Simulation summary

We ran r2SCAN+SOC on cubic Ba$_{2}$ZrNbO$_{6}$ (barium zirconium niobium oxide) (Fm-3m, No. 225) (at 4 GPa) and found that its average volume per atom is 14.0 A^3/atom.
We ran PBEsol on orthorhombic BaIrRh intermetallic (Imma, No. 74) and found that its average volume per atom is 19.6 A^3/atom.
We ran PBEsol on trigonal As1 In4 P2 Sb1 (P3m1, No. 156) and found that its average volume per atom is 28.3 A^3/atom.
We ran r2SCAN on BaSnO3 (Cmcm) and found that its average volume per atom is 14.6 A^3/atom. Experiment gives BaSnO3 (Pm-3m) a volume of 13.87 Å³/atom (diffraction).
We ran LDA on alpha-nitrogen (N) and found that its average volume per atom is 17.2 A^3/atom.
We ran PBEsol on Cs2GeCl5I (I4mm) (-0.75% biaxial strain in the (110) plane) and found that its average volume per atom is 31.6 A^3/atom.
When D022 TaPd$_{3}$ (+3% biaxial strain in the (001) plane) is calculated with EAM (force field), the average volume per atom is 15.8 A^3/atom. In experiments on unstrained TaPd3 (I4/mmm), the volume is 15.01 Å³/atom (diffraction).
When Cs2Al2P2S (C2/m) (-2% biaxial strain in the (001) plane) is calculated with HSE06, the average volume per atom is 27.3 A^3/atom.
We ran HSE06 on Cd2HgZnSe3S (Pmm2) (-1.2% biaxial strain in the (001) plane) and found that its average volume per atom is 26.4 A^3/atom.
We ran r2SCAN on hexagonal TiAlB$_{4}$ (titanium aluminum boride) (P6/mmm, No. 191) (1 + 1 superlattice) and found that its average volume per atom is 8.5 A^3/atom.
We ran r2SCAN on chalcopyrite CdSnSb$_{2}$ and found that its average volume per atom is 35.0 A^3/atom.
We ran r2SCAN on Al2Ga3N5 (Imm2) and found that its average volume per atom is 11.0 A^3/atom.
When orthorhombic BeZnSe$_{2}$ (beryllium zinc selenide) (Pna2$_{1}$, No. 33) is calculated with r2SCAN, the average volume per atom is 19.8 A^3/atom.
We ran GFN1-xTB (tight binding) on orthorhombic Al2 B1 Ga1 P4 (Pmm2, No. 25) (at 4.5 GPa) and found that its average volume per atom is 18.2 A^3/atom.
We ran PBEsol on wurtzite InP (P63mc) (+1.5% uniaxial strain along [1-100]) and found that its average volume per atom is 25.6 A^3/atom. Experiment gives unstrained InP (F-43m) a volume of 25.41 Å³/atom (diffraction).
When cubic Laves phase LaRu$_{2}$ is calculated with SevenNet-0 (machine-learned potential), the average volume per atom is 19.2 A^3/atom. In experiments on it, the volume is 19.10 Å³/atom (diffraction).
We ran HSE06 on tetragonal Zr$_{3}$Sc$_{3}$Ru$_{2}$Au$_{4}$ intermetallic (I4/mmm, No. 139) and found that its average volume per atom is 18.7 A^3/atom.
We ran PET-OMat-S (machine-learned potential) on Hf3Zr2TiSn2 (Fmmm) and found that its average volume per atom is 21.4 A^3/atom.
When hexagonal C1 Ge1 Si2 (P6$_{3}$mc, No. 186) is calculated with PET-OMAD-S (machine-learned potential), the average volume per atom is 15.0 A^3/atom.
We ran mBEEF on Mg2GaBiO6 (R3) (-1.5% biaxial strain in the (10-10) plane) and found that its average volume per atom is 10.8 A^3/atom.
We ran r2SCAN on rhombohedral KNaBa$_{2}$Br$_{6}$ (potassium sodium barium bromide) (R3, No. 146) (-0.75% biaxial strain in the (0001) plane) and found that its average volume per atom is 39.3 A^3/atom.
We ran PET-OMat-S (machine-learned potential) on MnPd2In (Fm-3m) (at 10 GPa) and found that its average volume per atom is 15.4 A^3/atom.
When rhombohedral RaGa$_{2}$H$_{6}$ (radium gallium hydride) (R3m, No. 160) is calculated with r2SCAN+D3(BJ), the average volume per atom is 16.8 A^3/atom.
We ran PBEsol on B2 RbI and found that its average volume per atom is 41.3 A^3/atom. As measured, RbI (Fm-3m) has a volume of 49.47 Å³/atom (diffraction).
When orthorhombic MgIr$_{3}$ intermetallic (Imm2, No. 44) is calculated with r2SCAN, the average volume per atom is 14.4 A^3/atom.
We ran PBEsol on rhombohedral As3 In4 Sb1 (R3m, No. 160) (-1.5% biaxial strain in the (0001) plane) and found that its average volume per atom is 29.1 A^3/atom.
When tetragonal MgZnSn$_{2}$As$_{4}$ (magnesium zinc tin arsenide) (I-4, No. 82) is calculated with PET-OMat-S (machine-learned potential), the average volume per atom is 27.5 A^3/atom.
We ran PBEsol on orthorhombic Ag4 Br1 Cl3 (Amm2, No. 38) and found that its average volume per atom is 27.5 A^3/atom.
We ran MACE-MPA-0 (machine-learned potential) on orthorhombic Al4 P3 Sc1 Se3 (Pmm2, No. 25) and found that its average volume per atom is 24.1 A^3/atom.
When tetragonal Li$_{2}$TlGaTe$_{4}$ (lithium thallium gallium telluride) (I-4, No. 82) (+2% uniaxial strain along [001]) is calculated with PBEsol, the average volume per atom is 31.4 A^3/atom.
We ran HSE06 on MgHgTe2 (P-4m2) (-1% biaxial strain in the (001) plane) and found that its average volume per atom is 34.3 A^3/atom.
We ran r2SCAN+SOC on orthorhombic MoTe$_{2}$ (molybdenum telluride) (Pnnm, No. 58) and found that its average volume per atom is 24.0 A^3/atom. In the lab, MoTe2 (P63/mmc) shows a volume of 24.96 Å³/atom (diffraction).